Simulation summary

optB88-vdW run on La2Rh (Fm-3m, #225) (remark: without LO-TO splitting) finished: highest-frequency Γ mode without LO–TO splitting = 108 cm-1
DFT-PBEsol run on SrCu2Si2 (Fmmm, #69) finished: lattice constant a = 5.854 angstrom, b lattice parameter = 5.857 angstrom, c-axis lattice parameter = 9.848 angstrom, mass density = 5.328 g/cm3, average nearest-neighbour interatomic distance = 2.565 angstrom, mean bond length at the Sr site for 16-fold coordination = 3.195 angstrom
MVS run on Al2AsSb (R3m), +3% uniaxial strain along [0001] finished: calculated band-gap energy = 1.35 eV
DFT-r2SCAN run on potassium trifluorostannate(II) (KSnF3) (P21/m, #11) finished: relative permittivity εr (electronic contribution, averaged over directions) = 2.581, polarization-averaged long-wavelength refractive index = 1.606
DFT-r2SCAN run on half-Heusler MnCoTe, +1.5% uniaxial strain along [111] finished: N(E) within ~0.2 eV of EF = 0.433 states/eV per atom, average electron speed at the Fermi level = 4.587 10⁵ m/s, spin polarisation of the electronic states near the Fermi level = 96.51 %, maximum site-projected spin moment = 3.864 Bohr magnetons, strain energy Es = 1.580 meV atom⁻¹, uniaxial normal stress (compression negative) = 2.010 GPa
DFT-HSE06 run on SiGe (P3m1, #156), +1.5% biaxial strain in the (0001) plane finished: calculated band-gap energy = 1.02 eV; vs lab value: Si0.5Ge0.5 (alloy, amorphous): optical gap 1.45 eV (film, hydrogenated a-Si,Ge:H, about 50 at.% Ge, glow discharge, Tauc plot)
DFT-PBEsol run on Ba4PN (P2/m, #10) finished: incompressibility = 16 GPa
DFT-r2SCAN run on Cs2Mg2Au2Se3S (Cm, #8) finished: mean bond length at the S site for 3-fold coordination = 2.428 angstrom, mean bond length at the Se site for 3-fold coordination = 2.555 angstrom
HISS run on AgAlSiSe4 (I-4, #82), -2% uniaxial strain along [001] finished: calculated band-gap energy = 3.33 eV
r2SCAN+rVV10 run on SrNiMnZn (R3m) finished: formation energy = -0.07 eV atom⁻¹
DFT-HSE06 run on BeMg4SSe4 (R3m, #160) finished: cell volume per atom = 23.7 Å³/atom
HISS run on BaHfN2 (P4/nmm, #129) finished: calculated lowest direct bandgap = 2.872 eV; vs lab value: smallest direct gap 2.18 eV (298 K, diffuse reflectance)
DFT-PBEsol run on Ta5VCN2 (P3m1, #156) (remark: without LO-TO splitting) finished: highest-frequency Γ mode without LO–TO splitting = 681 cm-1
DFT-r2SCAN run on In3Ga2Sb5 (R3m, #160) finished: formation energy = -0.22 eV atom⁻¹
DFT-PBEsol run on LaAuIn2Si (Imm2, #44) (remark: without LO-TO splitting) finished: highest-frequency Γ mode without LO–TO splitting = 332 cm-1
DD-RSH-CAM run on Pb3Zn2Se5 (R3m, #160), +1% biaxial strain in the (0001) plane finished: calculated band-gap energy = 1.32 eV
DFT-PBEsol run on Cd2Hg2SeS2Te (Pm), +2% uniaxial strain along [010], other dimensions held finished: calculated band-gap energy = 0.00 eV
MS0 run on CaYPt2 (P4/mmm), +0.75% uniaxial strain along [001] finished: cell volume per atom = 21.2 Å³/atom
PET-OMat-S (machine-learned potential) run on LaPtCu2 (R3m, #160) finished: incompressibility = 80 GPa
DFT-HSE06 run on AgInSn (P42/mmc, #131) finished: calculated band-gap energy = 0.00 eV
DFT-r2SCAN run on LaPdGa2Si (I4mm) finished: lowest Γ-point phonon frequency excluding acoustic modes (imaginary reported as negative) = 97.58 cm-1
DFT-PBEsol run on A15 Nb3Bi finished: N(E) within ~0.2 eV of EF = 0.454 states/eV per atom, shear modulus (VRH average) = 74.46 GPa, E_Hill = 195.6 GPa, C11 = 311.1 GPa, C12 = 106.8 GPa, C44 = 60.14 GPa
PET-MAD-S 1.6 (machine-learned potential) run on Ta2Al (P63/mmc, #194) finished: cell volume per atom = 17.1 Å³/atom
rVV10 run on VPb2Br6 (C2/m, #12), on the lattice of VPb2I6 finished: maximum site-projected spin moment = 2.679 Bohr magnetons